Within PET-MAD-S 1.6 (machine-learned potential), α-Po is found to have a cell volume per atom of 36.8 Å3/atom. Experiment gives it a volume of 37.43 Å³/atom (283 K, diffraction).
Nb_V in RhIr₆V [P4/mmm] (on 1 of 4 sublattice sites) was studied in DFT-HSE06, where its ΔE_sub equals -0.37 eV.
Within DFT-PBEsol, CuMg₄O₅(110) [I4/mmm] (thickness t = 4.2 Å) (remark: doubtful) is found to have a work function φ of 4.13 eV.
A (010) film of PdNi2P (about 8 Å thick (on the ordered crystal's own axes)) was studied in DFT-HSE06, where its calculated band gap equals 0.00 eV.